First-principles data

r2SCAN gives tetragonal Li2InAlSe4 (I-42m) a mean atomic volume of 24 Å3/atom.
PBEsol gives half-Heusler MgPtSb (F-43m) a mean atomic volume of 21 Å3/atom.
LDA predicts that MoRh2Al3 (P4/mmm) has a mean atomic volume of 13 Å3/atom.
PET-OMat-S (machine-learned potential) predicts that cubic RhCu7 (Fm-3m) has a mean atomic volume of 12 Å3/atom.
rev-vdW-DF2 predicts that cubic CTe2 (Pa-3) (at p = 3 GPa) has a mean atomic volume of 30 Å3/atom.
HSE06 gives tetragonal Ta2CoRu5 (I4/mmm) a mean atomic volume of 14 Å3/atom.
PET-OMAD-S (machine-learned potential) predicts that Sc2GaAlN4 (P3m1) has a mean atomic volume of 12 Å3/atom.
r2SCAN predicts that rhombohedral NaLaTe2 (R-3m) has a mean atomic volume of 35 Å3/atom.
MS-B86bl predicts that baddeleyite-type NbNO has a mean atomic volume of 11 Å3/atom. As measured, it has a volume of 10.65 Å³/atom (diffraction).
r2SCAN gives monoclinic LaNbO4 (P2/c) a mean atomic volume of 14 Å3/atom. Experiment gives LaNbO4 (C2/c) a volume of 13.85 Å³/atom (diffraction).
PBEsol gives tetragonal Ga3AlSb4 (P-4m2) a mean atomic volume of 29 Å3/atom.
HSE06 gives tetragonal Hf2TiAg (P4/mmm) a mean atomic volume of 20 Å3/atom.
Tersoff (force field) gives wurtzite BeO (P63mc) (+1.5% biaxial strain in the (11-20) plane) a mean atomic volume of 8 Å3/atom. When unstrained BeO (P63mc) is measured, the volume is 6.90 Å³/atom (diffraction).
MACE-MPA-0 (machine-learned potential) predicts that monoclinic WCu4 (C2/m) (remark: doubtful) has a mean atomic volume of 13 Å3/atom.
r²SCAN+SOC gives tetragonal YScGe (P4/nmm) a mean atomic volume of 23 Å3/atom.
r²SCAN+rVV10 gives tetragonal SrPdZn3 (I4mm) a mean atomic volume of 20 Å3/atom.
PET-OMat-S (machine-learned potential) predicts that WNiPt3 (Cm) has a mean atomic volume of 15 Å3/atom.
vdW-DF3-opt1 gives tetragonal W2RuIr (I4/mmm) a mean atomic volume of 15 Å3/atom.
PBEsol predicts that trigonal InGaAlP3 (P3m1) (+0.5% biaxial strain parallel to (0001)) has a mean atomic volume of 22 Å3/atom.
PBEsol predicts that cubic KLuRuH6 (F-43m) has a mean atomic volume of 10 Å3/atom.
r2SCAN gives orthorhombic ZnTa2O6 (Imm2) a mean atomic volume of 12 Å3/atom. Measurements on ZnTa2O6 (Pbcn) find a volume of 11.32 Å³/atom (diffraction).
TM gives hexagonal GeCu (P6_3/mmc) a mean atomic volume of 15 Å3/atom.
r2SCAN gives cubic ZrAuGa (F-43m) a mean atomic volume of 20 Å3/atom.
r2SCAN predicts that rhombohedral Sn3NO4F3 (R3) (at p = 2.5 GPa) (remark: doubtful: two programs disagree under PBEsol) has a mean atomic volume of 16 Å3/atom.
HSE06 predicts that orthorhombic Be2Hg2STe3 (Pmm2) (-3% biaxial strain parallel to (001)) has a mean atomic volume of 25 Å3/atom.
LDA predicts that LiNbO3-type ZnSnO3 (R3c) (uniaxial strain ∥ [1-100]: +3%) has a mean atomic volume of 11 Å3/atom.
HSE06 gives orthorhombic Ti3ZnAl2 (Cmmm) a mean atomic volume of 16 Å3/atom.
MS-PBEl predicts that Sn3PtS7Te (R3m) has a mean atomic volume of 25 Å3/atom.
vdW-DF2 predicts that rhombohedral CdZn4Se5 (R3m) (-0.75% biaxial strain parallel to (0001)) has a mean atomic volume of 27 Å3/atom.
AM05 predicts that rhombohedral InGeSb2 (R-3m) has a mean atomic volume of 26 Å3/atom.
PBEsol gives cubic PtGaGe (F-43m) a mean atomic volume of 18 Å3/atom.
PBEsol predicts that trigonal GaAlBP3 (P3m1) (+0.75% biaxial strain parallel to (0001)) has a mean atomic volume of 17 Å3/atom.